{"formula": "germanium carbide", "sg": "#166", "xc": "PBEsol", "unit cell dimension a [Å]": 3.220, "cell parameter along the c axis [Å]": 16.37, "density [g cm⁻³]": 5.740, "mean distance to the closest neighbouring atom [Å]": 1.777, "minimum first-shell coordination distance d_min of Ge [Å]": 1.994, "distance from Ge to its farthest first-shell neighbor [Å]": 1.994}
{"formula": "TiMoC (titanium molybdenum carbide)", "sg": "#119", "xc": "r2SCAN", "mean atomic volume [Å³ per atom]": 12.9}
{"formula": "CsCl-type CsI", "sg": "Pm-3m", "xc": "LDA", "remark": "without LO-TO splitting", "highest phonon wavenumber at q = 0 (without LO–TO splitting) [cm⁻¹]": 68, "experiment": "highest zone-centre phonon = 63.7 cm⁻¹ (give or take 1.7)"}
{"formula": "rock-salt KCl", "sg": "Fm-3m", "xc": "PBEsol", "G_VRH [GPa]": 9.98, "Hill-averaged Young's modulus [GPa]": 25.40, "stiffness matrix element C11 [GPa]": 43.60, "stiffness matrix element C12 [GPa]": 6.12, "stiffness matrix element C44 [GPa]": 6.36, "experiment": "shear modulus = 9.4 GPa (295 K, Voigt-Reuss-Hill average of measured elastic constants), Young's modulus = 25 GPa (cubic, polycrystal, 293 K), C11 = 40.95 GPa (sylvite, single crystal, 298 K), C12 = 6.9 GPa (295 K), C44 = 6.33 GPa (NaCl structure, single crystal, ultrasonic pulse superposition)"}
{"formula": "6H-carborundum", "xc": "HSE06@PBE", "theoretical minimum direct band gap [eV]": 4.187, "experiment": "SiC (3C, F-43m): smallest direct gap = 5.8 eV (X5v-X1c critical point transition, assigned with band calculation, reflectivity)"}
{"formula": "LiRuGa2 intermetallic", "sg": "#225", "xc": "LDA", "bulk modulus [GPa]": 139}
{"formula": "ZrCoP", "sg": "F-43m", "xc": "r2SCAN", "mean atomic volume [Å³ per atom]": 15.2}
{"formula": "lithium fluoride", "case": "at 6 GPa", "xc": "r2SCAN", "theoretical band-gap energy [eV]": 11.30, "experiment": "LiF (Fm-3m) at ambient pressure: band gap = 13.7 eV (single crystal, optical absorption)"}
{"formula": "MgSiSe3", "sg": "#148", "xc": "PBEsol", "enthalpy of formation [eV per atom]": -0.64}
{"formula": "NiCuAl2 intermetallic", "sg": "#123", "xc": "r2SCAN", "mean atomic volume [Å³ per atom]": 12.3}
{"formula": "rock-salt BaSe", "sg": "Fm-3m", "case": "at 2 GPa", "xc": "HSE06@PBE", "theoretical band-gap energy [eV]": 2.62, "experiment": "BaSe (Fm-3m) at ambient pressure: band gap = 3.58 eV"}
{"formula": "D022 titanium trialuminide", "case": "+2% [110] uniaxial strain", "xc": "r2SCAN", "theoretical band-gap energy [eV]": 0.00, "experiment": "unstrained TiAl3 (phase not stated): band gap = 0 eV (metallic, no gap)"}
{"formula": "ScGaAl2N4 (scandium gallium aluminum nitride)", "sg": "#111", "case": "+3.6% (001) biaxial strain", "xc": "PBEsol", "remark": "without LO-TO splitting", "highest phonon wavenumber at q = 0 (without LO–TO splitting) [cm⁻¹]": 684}
{"formula": "HfNbC2 (hafnium niobium carbide)", "sg": "#129", "case": "2/2 superlattice", "xc": "PBEsol", "density [g cm⁻³]": 10.58, "mean distance to the closest neighbouring atom [Å]": 2.232, "unit cell dimension a [Å]": 3.204, "cell parameter along the c axis [Å]": 9.035, "average distance from Hf to its 6 nearest neighbors [Å]": 2.274, "average distance from Nb to its 6 nearest neighbors [Å]": 2.252}
{"formula": "ScGa2AlN4 (scandium gallium aluminum nitride)", "sg": "#111", "xc": "PBEsol", "mean long-wavelength refractive index": 2.450, "birefringence (n_e − n_o)": -0.022}
{"formula": "GaAlAs2 (gallium aluminum arsenide)", "sg": "#166", "xc": "PBEsol", "min. optical phonon freq. at Γ (imag. as negative) [cm⁻¹]": 93.85}